Simulation summary

At the DFT (PBEsol) level, MnCs₂I₆ (Fm3̄m) shows a volume of 38.9 A^3/atom.
According to DFT (PBEsol), Al₄Cu₂Co (C2/m) has a volume of 13.2 A^3/atom.
According to SevenNet-l3i5 (machine-learned potential), Ir₄MoHf₅ (P4/mmm) has a volume of 18.0 A^3/atom.
According to DFT (PBEsol), Ta₃B₂ (P4/mbm) (-3% biaxial strain in the (110) plane) has a volume of 11.9 A^3/atom.
According to DFT (PBEsol), WNb₃ (Immm) has a volume of 17.0 A^3/atom.
According to r2SCAN meta-GGA, Pt₃MoSi₂ (P4/mmm) has a volume of 14.5 A^3/atom.
At the DFT (PBEsol) level, NiAuS₂ (P2/c) shows a volume of 16.4 A^3/atom.
According to r2SCAN meta-GGA, ZrSiO4 (I41/amd) has a volume of 11.0 A^3/atom. When it is measured, the volume is 10.97 Å³/atom (diffraction).
At the SCAN+rVV10 level, beta-cristobalite SiO2 (I-42d) (-1.2% biaxial strain in the (100) plane) shows a volume of 14.2 A^3/atom. In the lab, unstrained SiO2 (P3221) shows a volume of 12.56 Å³/atom (diffraction).
According to MACE-MPA-0 (machine-learned potential), Ca₃SiO (Imma) (-3% biaxial strain in the (010) plane) has a volume of 20.7 A^3/atom. In experiments on unstrained Ca3SiO (Pnma), the volume is 20.98 Å³/atom (diffraction).
According to OFR2, Ir₂MoCr (P2/m) has a volume of 13.7 A^3/atom.
At the HSE12s+SOC level, Hg2Zn5Te7 (I-4m2) shows a volume of 30.7 A^3/atom.
According to SevenNet-l3i5 (machine-learned potential), MoTiGe₄ (F222) has a volume of 15.8 A^3/atom.
According to DFT (PBEsol), InCu₄Li (F4̄3m) has a volume of 13.7 A^3/atom.
According to DFT (PBEsol), NiNb₂Ta₈ (C2/m) has a volume of 17.0 A^3/atom.
At the DFT (PBEsol) level, SrSbAsO6 (P312) shows a volume of 13.6 A^3/atom.